Calculated properties

Task: estimate the r2SCAN result for In2GaAlN4 (P-42m) ((001) in-plane biaxial strain of -2%).
Answer: out-of-plane strain ε⊥ for the (001) orientation 2.268 %

Q: What does r2SCAN give for NbTi2SiC4 (P3m1)?
A: The a-axis length is 3.273 angstrom, the unit-cell parameter c is 10.90 angstrom, the D_calc is 4.346 g/cc and the mean nearest-neighbor separation is 1.990 angstrom.

Task: estimate the r2SCAN+D3(BJ)-ATM result for Sr2ZrTiO6 (C2/m) ((001) in-plane biaxial strain of -0.8%) (remark: without LO-TO splitting).
Answer: highest optical phonon frequency at Γ 833 cm-1

Task: estimate the PBEsol result for Ga2Al2AsSb3 (Cm).
Answer: hole effective mass (harmonic mean over directions) 0.111 m_e

Task: estimate the HSE06 result for CoB (Pnma) ((001) in-plane biaxial strain of -1.6%).
Answer: volume per atom 7.3 Å^3/atom
In experiments on unstrained CoB (Pnma), the volume is 7.86 Å³/atom (diffraction).

Task: estimate the B3LYP result for WO3 (P-421m).
Answer: calculated VBM–CBM gap 2.88 eV
In the lab, WO3 (γ, monoclinic I) shows a band gap of 2.6 eV (298 K).

Q: What does PET-MAD-S 1.6 (machine-learned potential) give for BaCu3B2 (P6/mmm) (remark: without LO-TO splitting)?
A: The highest optical phonon frequency at Γ is 402 cm-1.

Task: estimate the vdW-DF result for CaPdLiZn (R3m).
Answer: DOS within ~0.2 eV of EF 0.468 states/eV per atom and mean Fermi velocity ⟨vF⟩ 6.394 10⁵ m/s

Task: estimate the LAK result for Ga3AlSb4 (Pm) (remark: doubtful: it includes the strain energy of another functional's geometry).
Answer: ΔHf -0.25 eV/atom

Q: What does PET-OMat-S (machine-learned potential) give for ZrV3C4 (Pmm2) (remark: doubtful: it relaxed to a cell whose proportions differ from the given one's by over 8%)?
A: The lowest zone-center optical phonon frequency (negative if imaginary) is 144.1 cm-1.

Task: estimate the r2SCAN result for ZrSn3S7Se (R3m).
Answer: hole effective mass (harmonic mean over directions) 1.029 m_e

Task: estimate the SevenNet-l3i5+D3(BJ) (machine-learned potential) result for CsN3 (P4/mmm) (remark: without LO-TO splitting).
Answer: highest optical phonon frequency at Γ 2201 cm-1
In experiments on CsN3 (I4/mcm), the highest zone-centre phonon is 2022 cm⁻¹ (azide antisymmetric stretch (nu3), infrared active).

Q: What does LDA give for AgPdH3 (P63/mmc)?
A: The lowest zone-center optical phonon frequency (negative if imaginary) is -495.9 cm-1.

Q: What does PET-MAD-S 1.6 (machine-learned potential) give for In2Al2AsP3 (R3m)?
A: The volume per atom is 23.6 Å^3/atom.

Q: What does LDA give for InGa2Al2P5 (I-4m2) (remark: doubtful: it includes the strain energy of another functional's geometry)?
A: The ΔHf is -0.43 eV/atom.

Task: estimate the PBEsol result for MnP-type VS.
Answer: electron-phonon mass enhancement parameter λ 0.719 and conduction-electron mean free path at 300 K 1.825 nm

Task: estimate the r2SCAN result for Mg2Zn2S3Se (P3m1).
Answer: lowest zone-center optical phonon frequency (negative if imaginary) 43.66 cm-1

Q: What does PBEsol give for CaMgZn (I4mm) (at the lattice parameters of CaMgCu)?
A: The electron-phonon resistivity at 300 K is 14.0 micro-ohm cm.

Task: estimate the PBEsol result for Na2Li2PtO4 (C2/m).
Answer: lowest zone-center optical phonon frequency (negative if imaginary) 155.9 cm-1, orientationally averaged electronic relative permittivity εr,∞ 4.302 and n_avg (long-wavelength limit, mean over directions) 2.074

Q: What does r2SCAN give for Ba2Nb2O7 (C2/m) (under uniaxial strain of +3% in the [010] direction, other dimensions fixed)?
A: The lowest zone-center optical phonon frequency (negative if imaginary) is 57.83 cm-1, the orientationally averaged electronic relative permittivity εr,∞ is 3.053 and the n_avg (long-wavelength limit, mean over directions) is 1.747.

Task: estimate the r2SCAN result for CoPtNi2N (P4/mmm) (remark: not the ground state; doubtful: the cell isn't fully relaxed).
Answer: volume per atom 10.9 Å^3/atom

Q: What does MACE-MPA-0 (machine-learned potential) give for Al4N3P (P3m1) (at 12 GPa) (remark: without LO-TO splitting)?
A: The highest optical phonon frequency at Γ is 789 cm-1.

Q: What does r2SCAN give for YPt3B2 (P6/mmm)?
A: The volume per atom is 14.1 Å^3/atom.

Q: What does PBEsol give for Pt8Ga (I4/mmm)?
A: The bulk modulus B is 271 GPa.